Calculated properties

PET-OMAD-S (machine-learned potential) gives Na2Li2SrP2 (R-3m) an elastic constant C44 of 26.42 GPa, a VRH Poisson's ratio of 0.185, a speed of sound (longitudinal, polycrystalline) of 5.437 km/s, a polycrystalline shear wave velocity of 3.379 km/s and a Debye characteristic temperature from elastic data of 405.3 K.

r²SCAN predicts that In2Ga3P2Sb3 (R3m) (on the lattice of In2Ga3P2As3) has an average nearest-neighbor distance of 2.432 angstrom and an average distance from the Sb site to its 4 nearest neighbors of 2.556 angstrom.

r²SCAN predicts that CaAg4P2 (Cmmm) (-1.6% biaxial strain in the (001) plane) has a mean density of states in a window of roughly ±0.2 eV centred on E_F of 0.229 states/eV per atom, an E(ε) − E(0) of 3.909 meV atom⁻¹ and an average in-plane stress (tensile positive) of -2.262 GPa.

GGA-PBEsol gives NbAsO5 (P4/n) an average volume per atom of 12.6 Å³ per atom.

GGA-PBEsol predicts that carborundum (I2₁2₁2₁) (-1% biaxial strain in the (001) plane) (remark: without LO-TO splitting) has a highest phonon wavenumber at q = 0 (without LO–TO splitting) of 872 cm^-1. Measurements on unstrained SiC (3-layer polytype, F-43m) find a highest zone-centre phonon of 795 cm⁻¹ (Raman).

GGA-PBEsol predicts that AlB2-type vanadium diboride (P6/mmm) has a formation enthalpy of -0.80 eV per atom. Experimentally, it has a formation enthalpy of -203.9 kJ/mol (hexagonal).

r2SCAN+rVV10 gives CrSe2 (Pa-3) a magnetization M of 0.71 μB per atom.

PET-OMat-S (machine-learned potential) gives MgZnPb2As4 (I-4) (+2.4% uniaxial strain along [100], other dimensions held) a lowest zone-center optical phonon frequency (negative if imaginary) of 47.19 cm^-1.

r2SCAN+D3(BJ) gives Pb₂MgI₆ (C2/m) (-3% uniaxial strain along [010]) a calculated minimum direct band gap of 3.035 eV.

r2SCAN+D3(BJ) gives WSTe (R3m) (+1% biaxial strain in the (0001) plane) an out-of-plane strain normal to (0001) of -0.515 %.

PET-OMAD-S (machine-learned potential) gives In₂ScYN₄ (P4mm) (-3% uniaxial strain along [001]) an average volume per atom of 12.6 Å³ per atom.

PET-MAD-S 1.6 (machine-learned potential) gives Ga₂AgLiS₄ (I-42m) a formation enthalpy of -0.92 eV per atom.

LDA predicts that Cd₂GeSiAs₄ (I-4) has a Hill-averaged shear modulus G_H of 33.30 GPa, a Hill-averaged Young's modulus of 85.84 GPa, an elastic constant C11 of 101.4 GPa, an elastic constant C12 of 52.30 GPa and an elastic constant C13 of 53.69 GPa.

r²SCAN predicts that Li₄Sr₃BaSb₄ (C2/m) has a harmonic average of the effective mass of holes over crystal directions of 0.246 m0.

revM11 gives AsSeCl (P3m1) (+3% biaxial strain in the (0001) plane) a calculated band-gap energy of 5.75 eV.

HSE predicts that LiNaClI (Cc) has a calculated band-gap energy of 4.97 eV.

GGA-PBEsol predicts that Ca₆SSe₃Te₂ (C2/m) has a formation enthalpy of -1.92 eV per atom.

MACE-MPA-0 (machine-learned potential) gives HgMg₄SeTe₄ (I-4) an average volume per atom of 33.4 Å³ per atom.

GGA-PBEsol gives B₂Al₄P₅As (P3m1) a lowest zone-center optical phonon frequency (negative if imaginary) of 55.41 cm^-1.

B3PW91 predicts that Cu2InGaSe2Te2 (C2) has a calculated band-gap energy of 1.20 eV.

r²SCAN gives TaYAs (I4/mmm) a formation enthalpy of -0.94 eV per atom.

r²SCAN gives Cd₂MgO₃ (P-3m1) (-0.75% biaxial strain in the (0001) plane) a lowest zone-center optical phonon frequency (negative if imaginary) of 98.54 cm^-1, a mean phonon thermal conductivity κ_ph at a temperature of 300 K of 6.852 W m-1 K-1, a κ_L perpendicular to c at 300 K of 7.019 W m-1 K-1, a c-axis κ_lat at 300 K of 6.517 W m-1 K-1 and a direction-averaged lattice contribution to the thermal conductivity at 300 K with every element isotopically pure of 6.987 W m-1 K-1.

r²SCAN gives Y3ScP4 (Pm-3m) a calculated band-gap energy of 0.00 eV.

LDA predicts that BeMg3S4 (I-42m) has an average electronic part of the relative permittivity of 4.466, a directionally averaged long-wavelength refractive index of 2.113 and a Δn (n_e − n_o) of -0.004.

vdW-DF2 predicts that NiPdIn₂ (P4/mmm) (remark: without LO-TO splitting) has a highest phonon wavenumber at q = 0 (without LO–TO splitting) of 149 cm^-1.

WC predicts that PdBa₂O₄ (Cmmm) has a Hill-averaged shear modulus G_H of 35.67 GPa, a Hill-averaged Young's modulus of 94.10 GPa, a VRH Poisson's ratio of 0.319, a speed of sound (longitudinal, polycrystalline) of 4.949 km/s, a polycrystalline shear wave velocity of 2.551 km/s and a Debye characteristic temperature from elastic data of 317.2 K.

HSE gives GaMgNiRu (F-43m) an elastic constant C44 of 105.2 GPa, a VRH Poisson's ratio of 0.263, a speed of sound (longitudinal, polycrystalline) of 5.923 km/s, a polycrystalline shear wave velocity of 3.361 km/s and a Debye characteristic temperature from elastic data of 470.6 K.

r²SCAN predicts that MoV₂P₃ (R32) has a formation enthalpy of -0.81 eV per atom.

SevenNet-0 (machine-learned potential) predicts that BaSnSb2O8 (P-3m1) has a lowest zone-center optical phonon frequency (negative if imaginary) of -102.1 cm^-1.

MACE-MPA-0+D3(BJ) (machine-learned potential) predicts that AlPTeSe₃ (P1) has a Hill-averaged shear modulus G_H of 11.91 GPa, a Hill-averaged Young's modulus of 31.09 GPa, a VRH Poisson's ratio of 0.305, a speed of sound (longitudinal, polycrystalline) of 3.150 km/s, a polycrystalline shear wave velocity of 1.669 km/s and a Debye characteristic temperature from elastic data of 184.3 K.

PET-OMAD-S (machine-learned potential) predicts that GaIn₂As₃ (Imm2) has a mean phonon thermal conductivity κ_ph at a temperature of 300 K of 12.93 W m-1 K-1 and a direction-averaged lattice contribution to the thermal conductivity at 300 K with every element isotopically pure of 12.96 W m-1 K-1.

HSE gives Sn₂Be₂P₃As (C2) (+2.4% biaxial strain in the (001) plane) a calculated minimum direct band gap of 1.616 eV.